DFT results

Hg2Mg4SeTe5 (P3m1), uniaxially strained by -1.6% along [11-20]; PET-OMat-S (machine-learned potential); E_strained − E_unstrained 0.954 meV atom⁻¹; uniaxial tensile stress (negative in compression) -0.561 GPa
Nb6NiGa (Pm-3); DFT-PBEsol; bulk modulus K 186 GPa
Zr3SSe5 (P3m1), under 2 GPa; PET-OMAD-S+D3(BJ) (machine-learned potential); min. optical phonon freq. at Γ (imag. as negative) 38.08 cm-1
Ta5Mo (P4/mmm); hybrid DFT (HSE06); computed electronic band gap 0.00 eV
BaIr2Pd (R3m); MACE-MPA-0 (machine-learned potential); c44 13.59 GPa; νH 0.327
K3AgZn2Se4 (Cm); hybrid DFT (HSE06) (remark: doubtful: it includes the strain energy of another functional's geometry); formation energy from the elements -0.94 eV/atom
Pt2Se3Te (P3m1), +1% uniaxial strain along [1-100]; r²SCAN+D3(BJ); density of states within about 0.2 eV of the Fermi energy 0.260 states/eV per atom; E_strained − E_unstrained 0.795 meV atom⁻¹; uniaxial tensile stress (negative in compression) 1.203 GPa
CaZnMg2O4 (Pmm2); DFT (r2SCAN); cell volume per atom 10.5 Å³/atom
Be2Si2P3Sb (C2); MACE-MPA-0 (machine-learned potential); bulk modulus K 82 GPa
La2PdZn (Amm2); DFT (r2SCAN); formation energy from the elements -0.56 eV/atom
Sr3CuAg2As3 (R32); TM; density of states within about 0.2 eV of the Fermi energy 0.205 states/eV per atom
tetragonal SrCuO2, uniaxially strained by +2.25% along [100]; DFT (LDA); density of states within about 0.2 eV of the Fermi energy 0.186 states/eV per atom; mean Fermi speed 6.543 10⁵ m/s
wurtzite ZnTe (P6_3mc), under 2 GPa; DFT (r2SCAN); computed electronic band gap 2.03 eV; vs measured: ZnTe (P63mc): band gap = 2.3 eV (nanostructure, micro-photoluminescence of single nanowires at room temperature)
RuRh (P-6m2); DFT (r2SCAN); cell volume per atom 13.6 Å³/atom
MgSnO3 (Imma); DFT (r2SCAN); formation energy from the elements -2.19 eV/atom
Zn5Pb (R32), on the lattice of Ni5Pb; DFT (r2SCAN) (remark: without LO-TO splitting); highest Γ-point phonon frequency 284 cm-1
HgCN2 (P21/c); r²SCAN+rVV10 (remark: without LO-TO splitting); highest Γ-point phonon frequency 2102 cm-1
ZnInAlO4 (Imma); DFT-PBEsol; low-frequency dielectric constant 11.2
ReRh2 (Immm); r²SCAN+rVV10; formation energy from the elements -0.14 eV/atom
CoPt (P4/nmm), same cell size and shape as RuPt; SevenNet-0 (machine-learned potential) (remark: without LO-TO splitting); highest Γ-point phonon frequency 183 cm-1
MgYCuP2 (P3m1); DFT-PBEsol (remark: doubtful: the gap is so narrow that the bands may be crossed or inverted); computed direct band gap 1.159 eV
Ti2GaN (R3m); PET-OMAD-S (machine-learned potential); G_VRH 97.86 GPa; VRH Young's modulus 240.3 GPa; energy difference ΔE with respect to the P63/mmc phase 26.49 meV atom⁻¹; νH 0.228; isotropic aggregate VP 6.875 km/s; polycrystalline transverse sound velocity 4.081 km/s
HfPt2Au (P4/mmm); DFT-PBEsol; min. optical phonon freq. at Γ (imag. as negative) 86.95 cm-1
WP4 (C2/m); rSCAN (remark: doubtful: it includes the strain energy of another functional's geometry); formation energy from the elements -0.23 eV/atom
Zn2Al (C2/m), same cell size and shape as Au2Al; N12; computed electronic band gap 0.00 eV
SrAg2SnGe (Imm2); DFT-PBEsol; density of states within about 0.2 eV of the Fermi energy 0.274 states/eV per atom; G_VRH 32.35 GPa; VRH Young's modulus 83.38 GPa; νH 0.289; isotropic aggregate VP 3.867 km/s; polycrystalline transverse sound velocity 2.108 km/s
rocksalt GeTe; DFT (LDA); formation energy from the elements -0.06 eV/atom; vs measured: GeTe (R3m): formation enthalpy = -49.5 kJ/mol (powder, 298 K)
Ni9In2Sb (P-3m1); hybrid DFT (HSE06) (remark: doubtful: the cell isn't fully relaxed); formation energy from the elements -0.17 eV/atom
Cu3SbTe4 (C2/m); MACE-MPA-0 (machine-learned potential); cell volume per atom 24.2 Å³/atom
B2 RuAl, +1.5% biaxial strain in (110), no Poisson relaxation; DFT-PBEsol; min. optical phonon freq. at Γ (imag. as negative) 292.6 cm-1
zircon-type GdAsO4, [110]–[001] shear strain: +3.38%; hybrid DFT (HSE06); min. optical phonon freq. at Γ (imag. as negative) 99.33 cm-1
ordered Cs0.2K0.6Rb0.2F (Cm); DFT-PBEsol; low-frequency dielectric constant 7.7